{"compound": "InGaAl2O6", "space_group": "R3", "system": "neutral Ga-on-Al antisite (site 2 of 2), 40-atom cell, from the pure elements", "method": "PBEsol", "E_form [eV]": 2.96}
{"compound": "anhydrite (CaSO4)", "space_group": "Cmcm", "system": "(001) surface, 10.5 Å film", "method": "HSE06", "electron affinity χ [eV]": 1.14}
{"compound": "perovskite KZnF3", "space_group": "No. 221", "experiment": "static permittivity 8.85", "method": "PBEsol", "static relative permittivity": 9.9}
{"compound": "Mg4Si3GeN8", "space_group": "P1", "method": "PBE+D3", "remark": "doubtful: it includes the strain energy of another functional's geometry", "formation energy per atom [eV/atom]": -1.12}
{"compound": "AlSb", "system": "(1 1 0) slab, t_film = 8.8 Å", "experiment": "ionisation energy 5.15 eV (single crystal, (110) face, photoelectric threshold)", "method": "PBE", "VBM depth below vacuum [eV]": 4.86}
{"compound": "rock-salt ZnO", "system": "(0 0 1) slab, t_film = 10.7 Å", "experiment": "ZnO (wurtzite, P63mc): electron affinity 4.35 eV", "method": "PBEsol", "electron affinity χ [eV]": 4.36}
{"compound": "TiSiC2", "space_group": "No. 156", "system": "neutral C monovacancy (V_C) (next to 3 Si and 1 Ti), 36-atom supercell, referenced to the pure elements", "method": "PBE", "remark": "doubtful: it includes the strain energy of another functional's geometry", "E_form [eV]": 2.42}
{"compound": "MgZnSe2", "space_group": "No. 156", "system": "(11-20) slab, t_film = 4.1 Å", "method": "HSE06@PBE", "calculated bandgap [eV]": 3.87}
{"compound": "GaAl5N6", "space_group": "P31m", "system": "(10-10) surface, 4.7 Å film", "method": "PBE", "VBM depth below vacuum [eV]": 5.40}
{"compound": "WMoO6", "space_group": "Pm", "system": "neutral Mo vacancy, 32-atom cell, from the pure elements", "method": "rev-vdW-DF2", "E_form [eV]": 10.85}
{"compound": "ScTiN2", "space_group": "No. 156", "method": "MS2", "remark": "doubtful: it includes the strain energy of another functional's geometry", "formation energy per atom [eV/atom]": -1.95}
{"compound": "VMn", "space_group": "No. 221", "system": "(1 1 0) slab, t_film = 4.0 Å", "method": "PBE", "remark": "doubtful", "workfunction [eV]": 4.26}
{"compound": "InS", "space_group": "No. 194", "system": "two-dimensional structure, 3 layers thick", "method": "HSE06@PBE", "VBM depth below vacuum [eV]": 6.43}
{"compound": "NbRu3Al2", "space_group": "No. 164", "method": "PBE", "lowest zone-center optical phonon frequency (negative if imaginary) [1/cm]": 164.2}
{"compound": "InGa3AsPSb2", "space_group": "No. 8", "system": "(0 1 0) slab, t_film = 10.5 Å", "method": "MACE-MPA-0 (machine-learned potential)", "surface energy [J m⁻²]": 0.44}
{"compound": "zinc-blende ZrC", "method": "GLLB-SC", "calculated bandgap [eV]": 1.20}
{"compound": "TaMoS4", "space_group": "P-6m2", "system": "Nb substituting for Ta, 1 in 4", "method": "PBE", "remark": "doubtful: it includes the strain energy of another functional's geometry", "energy of substitution [eV]": -0.06}
{"compound": "RuPdSi4", "space_group": "R-3m", "method": "PBE", "calculated bandgap [eV]": 0.00}
{"compound": "GaAl3Sb2As2", "space_group": "No. 6", "method": "PET-MAD-S 1.6 (machine-learned potential)", "modulus of rigidity (Hill average) [GPa]": 33.69, "isotropic Young's modulus in the Voigt–Reuss–Hill (VRH) scheme [GPa]": 84.87, "max. Γ phonon freq. (computed cell) [1/cm]": 354.5, "energy of mixing ΔE_mix (reference states: GaAl3Sb4 and GaAl3As4, both in space group Pm) [meV per atom]": 25.88, "Poisson's ratio (Hill)": 0.260, "empirically estimated Vickers hardness [GPa]": 5.087}
{"compound": "Re2Ni4GaAl", "space_group": "C2/m", "method": "r2SCAN", "remark": "doubtful: it includes the strain energy of another functional's geometry", "formation energy per atom [eV/atom]": 0.01}
{"compound": "Ga4Sb3P", "space_group": "No. 215", "method": "PET-MAD-S 1.6 (machine-learned potential)", "energy of mixing ΔE_mix (reference states: GaP and GaSb, both in space group F-43m) [meV per atom]": 51.67}
{"compound": "aragonite-type LaBO3", "system": "(0 1 0) slab, t_film = 5.1 Å", "method": "PBE+D3", "VBM depth below vacuum [eV]": 6.07}
{"compound": "L12 ScAl3", "space_group": "No. 221", "system": "(1 1 1) slab, t_film = 7.1 Å", "method": "LDA", "workfunction [eV]": 4.42}
{"compound": "HfZrO4", "space_group": "No. 88", "system": "(1 1 0) slab, t_film = 3.5 Å", "method": "HSE06@PBE", "electron affinity χ [eV]": 1.61}
{"compound": "Al6As5Sb", "space_group": "No. 156", "system": "Ge substitutional on As (Ge_As) (site 2 of 5), 1/20 substitution", "method": "PBE", "remark": "doubtful", "energy of substitution [eV]": 1.36}
{"compound": "Mg2SnGeO4", "space_group": "No. 6", "method": "SevenNet-l3i5 (machine-learned potential)", "remark": "doubtful: the cell and its end members may not have kept one structure", "energy of mixing ΔE_mix (reference states: MgSnO2 and MgGeO2, both in space group P21/m) [meV per atom]": 9.112}
{"compound": "SnSi5", "space_group": "I-4m2", "system": "In substituting for Sn, 1 in 5", "method": "r2SCAN", "remark": "doubtful: it includes the strain energy of another functional's geometry", "energy of substitution [eV]": 0.59}
{"compound": "Au2AgSn", "space_group": "No. 63", "system": "(0 0 1) slab, t_film = 7.4 Å", "method": "r2SCAN", "workfunction [eV]": 4.62}
{"compound": "MoCo2B4", "space_group": "No. 71", "experiment": "volume 8.34 Å³/atom (diffraction)", "method": "PET-MAD-S 1.6 (machine-learned potential)", "atomic volume [Å^3/atom]": 8.0}
{"compound": "ZrSiC2", "space_group": "No. 160", "system": "Ga substitutional on Si (Ga_Si), 1/7 substitution", "method": "r2SCAN", "lattice parameter a [Å]": 3.335, "unit cell dimension c [Å]": 16.84, "average distance from the impurity site to the 4 nearest atoms [Å]": 2.153, "per-atom volume change ΔV/V0 [%]": 1.248}
{"compound": "orthorhombic perovskite BaTiO3", "experiment": "volume 12.87 Å³/atom (diffraction)", "method": "PBE", "atomic volume [Å^3/atom]": 13.6}
{"compound": "wurtzite AlN", "space_group": "P63mc", "system": "(10-10) surface, 16.2 Å film", "experiment": "bulk AlN (hexagonal, P63mc): band gap 5.9 eV (293 K)", "method": "HSE06+D3(BJ)-ATM", "calculated bandgap [eV]": 3.97}